Simulation summary

[SevenNet-l3i5 (machine-learned potential)] SrBi2O6 [P-31m], S substituting for O, 1 in 18: substitution energy = 1.76 eV
[DFT (PBEsol)] ZnPt5Mn2 [Pbam], (100) surface plane, d_slab = 13.6 Å: net magnetic moment = 1.07 μB/atom
[DFT (PBEsol)] Co2CuRu2 [Cm]: density of states within about 0.4 eV of the Fermi level = 1.242 states/eV per atom, spin polarisation near the Fermi level = -13.28 %, largest spin moment on one atom = 1.349 μB
[SevenNet-l3i5 (machine-learned potential)] CrCuAl2 [P4/mmm], Mn substituting for Cr, 1 in 8 (remark: doubtful: it relaxed to a cell whose proportions differ from the given one's by over 8%): substitution energy = -0.50 eV
[HSE06 hybrid DFT] CdHg3S4 [Pmn21], Au substituting for Cd, 1 in 4 (remark: doubtful: it includes the strain energy of another functional's geometry): substitution energy = 2.81 eV
[DFT (PBEsol)] VLaO3 [Pnma], (100) surface plane, d_slab = 8.2 Å (remark: not the ground state): density of states within about 0.2 eV of the Fermi level = 0.510 states/eV per atom, spin polarisation near the Fermi level = 99.18 %, largest spin moment on one atom = 1.493 μB
[r2SCAN+D3(BJ)] CdMgO2 [Pmmn]: mean electron effective mass = 0.26 m_e
[HSE06 hybrid DFT] CdH2F4 [Fddd]: volume = 10.5 Å³/atom
[HSEsol+SOC] Sc6Te3S2 [C2]: density of states within about 0.4 eV of the Fermi level = 0.424 states/eV per atom
[HSE06 hybrid DFT] SnPd4Sc2Mg [R-3m], (11-20) surface plane, d_slab = 6.8 Å (remark: doubtful: it includes the strain energy of another functional's geometry): surface energy = 1.23 J/m2
[GAM] Sn4Pd3Ag6Cu3 [Cm]: density of states within about 0.4 eV of the Fermi level = 0.327 states/eV per atom
[DFT (PBEsol)] Au5Rb7O2 [Immm], Va_Au (q = 0) (10-fold site), 28-atom simulation cell (remark: doubtful: a label or description may not fit the structure that was computed): mean outward shift of the defect site's first shell of neighbours = -0.149 Å, largest shift of a host atom = 1.934 Å
[DFT (PBEsol)] NiCo2Ru3 [P3m1], (11-20) surface plane, d_slab = 5.3 Å: work function = 4.57 eV
[DFT (PBEsol)] In3AuSr3Ge2 [P-62m], (10-10) surface plane, d_slab = 19.6 Å: work function = 2.83 eV
[HSE06 hybrid DFT] α-Sn [Fd-3m], (311) surface plane, H-passivated thin film, t = 9.9 Å: calculated smallest direct gap = 1.279 eV; vs expt.: bulk Sn (Fd-3m): band gap 0 eV (at an unstated temperature)
[optPBE-vdW] Co2CaAs2 [P4/nmm], (100) surface plane, d_slab = 6.1 Å: density of states within about 0.2 eV of the Fermi level = 0.786 states/eV per atom, largest spin moment on one atom = 0.000 μB
[DFT-LDA] MgCaK2As2 [P-4m2], Se_As, sublattice concentration 1/8 (remark: doubtful: it includes the strain energy of another functional's geometry): substitution energy = -0.37 eV
[SevenNet-l3i5 (machine-learned potential)] Ag5Pt3Ni [Imm2]: bulk modulus = 128 GPa
[DFT (PBEsol)] VW3CN3 [P3m1], (11-20) surface, 4.3 Å film: work function = 4.39 eV
[HSE12s] SnCa2O4 [Pbam]: calculated smallest direct gap = 4.938 eV; vs expt.: band gap 5.05 eV
[SOGGA11] ScTl2InBr6 [R3], neutral Sc-on-Tl antisite (site 2 of 2), 30-atom cell, from the pure elements (remark: doubtful: it includes the strain energy of another functional's geometry): formation energy = -0.11 eV
[PET-OMat-S (machine-learned potential)] Ni3Pt3Co [Imm2]: volume = 13.1 Å³/atom
[r2SCAN+rVV10] 14H polytype of PbI2, ultrathin sheet, 2-layer stack: cleavage energy = 0.19 J/m2
[r2SCAN meta-GGA] HfTiNi2Cu2In2 [P-4m2], neutral Ti-on-Ni antisite, 32-atom cell, from the pure elements: formation energy = 1.43 eV
[PBEsol+DMFT] PtCoSi [P4/nmm]: largest lasting moment of a d shell in the paramagnet = 0.235 μB, largest instantaneous moment of a d shell = 1.360 μB, mass enhancement of the quasiparticles = 1.387
[r2SCAN meta-GGA] Y2C2Se [P-1], Ta_Y, sublattice concentration 1/12: density of states within about 0.4 eV of the Fermi level = 0.294 states/eV per atom
[PET-OMAD-S (machine-learned potential)] AlGa [Amm2], Si substituting for Al (next to 8 Al and 2 Ga), 1 in 15: substitution energy = 0.22 eV
[DFT (PBEsol)] Ag5MgSr [I-4m2]: formation energy = -0.21 eV/atom
[r2SCAN meta-GGA] CuPd2La2 [Immm], (100) surface plane, d_slab = 6.8 Å: density of states within about 0.2 eV of the Fermi level = 0.885 states/eV per atom
[SG4] AuPd5 [C2/m], Va_Pd (q = 0) (site 3 of 3), Au-rich limit, 36-atom supercell (remark: doubtful: it includes the strain energy of another functional's geometry): formation energy = 1.55 eV
[HSE06 hybrid DFT] RhRuTi2 [Fm-3m], (110) surface plane, d_slab = 10.8 Å: work function = 4.61 eV
[MACE-MPA-0 (machine-learned potential)] GaPt4Pd2La2 [C2]: volume = 19.6 Å³/atom